DFT results

formula & symmetry & system & functional & remark & result & expt. \\
\hline
alpha-MoCl$_3$ & C2/m & ultrathin sheet, 2 layers & rev-vdW-DF2 & - & cleavage energy 0.2 J/m² & - \\
MoReS4 & Cc & sheet, 2 layers & r2SCAN+D3(BJ) & - & density of electronic states g(E) within roughly 0.2 eV on either side of the Fermi level 0.576 states/eV per atom & - \\
wurtzite InAs & P63mc & (11-20) surface, 4.3 Å film & PBEsol+D3(BJ) & doubtful: it includes the strain energy of another functional's geometry & surface formation energy 0.6 J/m² & InAs (F-43m): surface energy 0.43 J/m² (single crystal, (110) face, indentation) \\
Zn$_3$CdMg$_2$S$_3$Se$_3$ & P31m & - & r2SCAN+rVV10 & - & effective mass of electrons 0.19 mₑ & - \\
NbTaCN & Cm & - & PET-MAD-S 1.6 (machine-learned potential) & - & softest optical mode frequency at q = 0 (negative if unstable) 171.0 cm-1 & - \\
Al$_2$SiO$_5$(001) surface & Cmcm & 4.5 Å film & DFT (PBE) & - & CBM depth below vacuum 2.3 eV & - \\
NbAlMg$_2$O$_6$ & R3 & neutral aluminum vacancy (VAl), 40-atom cell & DFT (PBEsol) & - & total magnetization of the cell 3 μ_B; maximum atom-resolved spin moment 0.443 μ_B & - \\
Co$_4$TiZr$_3$Sb$_4$ & P$\bar{4}$3m & - & r2SCAN meta-GGA & - & ΔE$_f$ -0.7 eV per atom & - \\
SnMg$_2$SiN$_4$ & I$\bar{4}$ & silver at the magnesium position (AgMg) (site 1 of 2), 1 in 8 & DFT (PBEsol) & - & cell length a 4.756 angstrom; c 8.712 angstrom; ⟨d$_{NN}$⟩ (dopant site, 4-fold coordination) 2.221 angstrom; relative change in volume per atom 0.926 % & - \\
ZrN & P63/mmc & - & r2SCAN meta-GGA & - & density of electronic states g(E) within roughly 0.2 eV on either side of the Fermi level 0.303 states/eV per atom; average electron speed at the Fermi level 6.284 10⁵ m/s & - \\
GdGaO3 & C2/m & - & SevenNet-0 (machine-learned potential) & - & softest optical mode frequency at q = 0 (negative if unstable) 86.49 cm-1 & - \\
Nb$_2$CN & R$\bar{3}$m & neutral nitrogen vacancy (VN), 28-atom cell, from the pure elements & DFT (PBEsol) & - & ΔE$_f$ 1.5 eV & - \\
W$_2$NbTaS$_8$ & Imm2 & neutral sulfur vacancy (VS) (site 2 of 4), 24-atom cell, from the pure elements & PET-OMat-S (machine-learned potential) & doubtful: it includes the strain energy of another functional's geometry & ΔE$_f$ 2.4 eV & - \\
SnTiSSe$_3$ & Pm & ultrathin sheet, 2 layers & DFT-LDA & - & work function 5.9 eV & - \\
Nb$_2$TaK$_3$O$_9$ & P4mm & neutral oxygen vacancy (VO) (site 5 of 6), 30-atom cell, from the pure elements & MACE-MPA-0+D3(BJ) (machine-learned potential) & - & ΔE$_f$ 5.6 eV & - \\
AgLi$_3$PCl & R3m & - & HSE06@PBE & - & calculated minimum vertical band gap 3.045 eV & - \\
Sn$_6$VNb$_5$Y & Cmm2 & - & DFT (PBE) & - & ΔE$_f$ -0.3 eV per atom & - \\
GeSnSTe(11$\bar{2}$0) surface & R3m & 8.3 Å film & HSE06@PBE & - & calculated minimum vertical band gap 1.476 eV & - \\
AlPdLi$_2$ & F$\bar{4}$3m & mercury at the aluminum position (HgAl), 1 in 8 & vdW-DF-cx & - & density of electronic states g(E) within roughly 0.4 eV on either side of the Fermi level 0.377 states/eV per atom & - \\
CrF2 & P21/c & O substituting for F, under -1.2% of biaxial strain in the (100) plane, 6.25% O & DFT (PBEsol) & - & total magnetization of the cell 31 μ_B; maximum atom-resolved spin moment 3.029 μ_B & - \\
Mg$_2$LiNaF$_6$ & Amm2 & - & HSE06@PBE & - & calculated E$_{gap}$ 9.3 eV & - \\
GeSiCSn & P3m1 & neutral tin on the silicon site (SnSi), 36-atom cell & AM05 & - & density of electronic states g(E) within roughly 0.4 eV on either side of the Fermi level 0.105 states/eV per atom & - \\
Ga$_2$YLaO$_6$ & R32 & - & DFT (PBE) & - & volumetric mass density 6.519 g cm⁻³; average nearest-neighbor distance ⟨d$_{NN}$⟩ 2.061 angstrom; cell length a 5.546 angstrom; c 13.29 angstrom; average distance from La to its 3 nearest neighbors 2.366 angstrom; average distance from Y to its 3 nearest neighbors 2.245 angstrom & - \\
MgH$_4$ZnO$_4$ & - & neutral oxygen vacancy (VO) (3-fold site) in a sheet, 20-atom cell & rSCAN & - & calculated widest DOS gap near the Fermi level E$_F$ 3.213 eV; calculated highest occupied to lowest unoccupied eigenvalue gap 3.213 eV & - \\
ordered Ge$_{0.1}$Si$_{0.9}$ & Cm & gallium at the silicon position (GaSi) (site 1 of 9), 1 in 27 & DFT (PBEsol) & - & cell length a 12.82 angstrom; lattice parameter b 3.856 angstrom; c 9.454 angstrom; ⟨d$_{NN}$⟩ (dopant site, 4-fold coordination) 2.387 angstrom; relative change in volume per atom 0.385 % & - \\
D019 AlTi$_3$(0001) surface & - & 6.9 Å film & DFT (PBE) & - & calculated E$_{gap}$ 0.0 eV & bulk AlTi3 (P63/mmc): band gap 0 eV (metallic, no gap) \\
TaC(11$\bar{2}$0) surface & P6$_3$mc & 8.6 Å film & DFT (PBE) & doubtful: the average over energy may be far from the value at the Fermi level itself, and can even change the other way & density of electronic states g(E) within roughly 0.2 eV on either side of the Fermi level 0.457 states/eV per atom & - \\
ordered Mg$_{0.5}$Zn$_{0.5}$O(11$\bar{2}$0) surface & R$\bar{3}$m & 4.5 Å film & DFT (PBE) & - & calculated minimum vertical band gap 0.214 eV & Mg0.5Zn0.5O (alloy, P63mc): band gap 4.5 eV (film) \\
tetradymite (Bi$_2$Te$_2$S) & - & ultrathin sheet, 2 layers & r2SCAN+D3(BJ) & - & average nearest-neighbor distance ⟨d$_{NN}$⟩ 3.015 angstrom; thickness excluding van der Waals radii 17.20 angstrom; average interlayer distance d 10.17 angstrom & - \\
half-Heusler FeNbSb & - & tungsten at the niobium position (WNb), 1 in 8 & DFT (PBE) & - & calculated widest DOS gap near the Fermi level E$_F$ 0.404 eV; calculated highest occupied to lowest unoccupied eigenvalue gap 0.000 eV & undoped FeNbSb (F-43m): band gap 0.41 eV (room-temperature FTIR reflectance) \\
ordered Ta$_{0.5}$Nb$_{0.5}$C(110) surface & P4/mmm & 8.9 Å film & RPBE & - & work function 3.2 eV & - \\
Sb4AsTe4Br & Cm & - & MACE-MPA-0+D3(BJ) (machine-learned potential) & - & softest optical mode frequency at q = 0 (negative if unstable) 40.46 cm-1 & - \\